With r²SCAN, we obtain for Sn₂BO₃Cl [No. 150] a volume per atom of 18.2 Å^3/atom.
Calculations on the (100) surface of MgZr2In [I4/mmm] (6.5 Å film) with HSE06 yield a work function of 3.72 eV.
Calculations on a (101)-oriented surface of Nb₅Te₄ (niobium telluride) [No. 87] (13.7 Å film) with r²SCAN yield a work function of 3.98 eV.
With r²SCANh, we obtain for a substitutional Cr impurity at the Sn site (Cr_Sn) in orthorhombic strontium tin oxide [No. 62] (1 in 8) (remark: doubtful) a calculated widest DOS gap near the Fermi level EF of 2.005 eV. When undoped SrSnO3 (Pnma) is measured, the band gap is 3.9 eV (powder, 295 K, UV-Vis-NIR reflectance).
Calculations on a sheet of CdSn2I6 [C2/m] (2 layers) with HSE06+D3 yield a ⟨dNN⟩ of 3.075 Å, a geometric thickness (center to center of the outermost atoms) of 10.98 Å and an average interlayer distance d of 7.208 Å.
Calculations on the (110) surface of AgSnSb [F-43m] (4.8 Å film) with HSE06 yield a work function of 4.57 eV.
With SOGGA, we obtain for a substitutional Au impurity at the Pd site (Au_Pd) (site 1 of 3) in Ca-Pd compound Ca₆Pd₅ [No. 12] (1 in 15) a substitutional energy of -0.31 eV.
Calculations on a (100)-oriented surface of Nb-Mo-Al compound NbMo₂Al₈ [No. 12] (4.5 Å film) with r²SCAN yield a work function of 4.13 eV.
Calculations on a substitutional Ga impurity at the Si site (Ga_Si) (next to 1 C) in Si₆CGe₅ [No. 21] (1 in 12) with r²SCAN yield a substitutional energy of 0.10 eV.
With LDA, we obtain for a (110)-oriented surface of Sc-Pd-Au-Zn compound ScPdAuZn [No. 216] (6.8 Å film) (remark: doubtful: it includes the strain energy of another functional's geometry) a specific surface energy of 1.67 J m-2.
With r²SCAN, we obtain for the neutral N self-interstitial (Nᵢ) in Ti₄VCrN₆ (titanium vanadium chromium nitride) [No. 12] (24-atom cell, from the pure elements) (remark: doubtful: the cells may be in different spin or electronic states, so their differences needn't come from the stated change) an E_form of 3.87 eV.
Calculations on a substitutional Br impurity at the Se site (Br_Se) in a sheet of SnZnSSe (11.1% Br) with r²SCAN+rVV10 (remark: doubtful) yield a M_tot per cell of 0.500 Bohr magnetons and a maximum local spin moment of 0.033 Bohr magnetons.
With HSE06, we obtain for the Ti-Rh-Ag compound Ti₄RhAg [No. 123] (remark: doubtful: it includes the strain energy of another functional's geometry) an E_form of -0.40 eV/atom.
With r²SCAN+rVV10, we obtain for a substitutional Mg impurity at the Se site (Mg_Se) (site 2 of 2) in 2H epsilon-gallium monoselenide (1 in 16) (remark: doubtful) a substitutional energy of 2.93 eV.
With HISS, we obtain for BaAg₃Sb₂ (barium silver antimonide) [No. 12] a DOS within ~0.4 eV of EF of 0.175 states/eV per atom.
Calculations on In substituting for Sn in Zr3Nb2Sn3 [P63/mcm] (1 in 12) with r²SCAN yield a substitutional energy of 0.50 eV.
With SCAN+rVV10, we obtain for a (111)-oriented surface of Mg-Pt compound MgPt₃ [No. 221] (6.8 Å film) a work function of 5.13 eV.
With MACE-MPA-0 (machine-learned potential), we obtain for a substitutional Cd impurity at the In site (Cd_In) in Ti-In compound Ti₅In₂ [No. 12] (1 in 8) a substitutional energy of 0.59 eV.
With BLYP, we obtain for a neutral Mg-site vacancy (V_Mg) in Rb-Mg-Bi compound RbMgBi [No. 129] (24-atom cell) a M_tot per cell of 0.005 Bohr magnetons and a maximum local spin moment of 0.001 Bohr magnetons.
With r²SCAN, we obtain for a neutral Cd-site vacancy (V_Cd) (site 1 of 2) in Cd₂Zn₃Te₅ (cadmium zinc telluride) [No. 160] (40-atom cell, from the pure elements) an E_form of 2.53 eV.
Calculations on a (110)-oriented surface of Sc-V-Fe compound ScVFe₂ [No. 123] (4.1 Å film) with WC (remark: doubtful) yield a work function of 3.14 eV.
Calculations on YScSe₂ (yttrium scandium selenide) [No. 164] with r²SCAN yield a lattice constant a of 3.878 Å, a c-axis lattice parameter of 6.908 Å, a ρ of 5.386 g/cc, a ⟨dNN⟩ of 2.795 Å and a smallest interatomic separation of 2.762 Å.
Calculations on Y substituting for W in 2H-WTe2 [P63/mmc] (1 in 8) with PBEsol (remark: doubtful) yield a M_tot per cell of 0.000 Bohr magnetons and a maximum local spin moment of 0.000 Bohr magnetons.
Calculations on Hf₂SiGeO₈ [No. 119] with PBEsol yield a calculated Eg of 4.83 eV.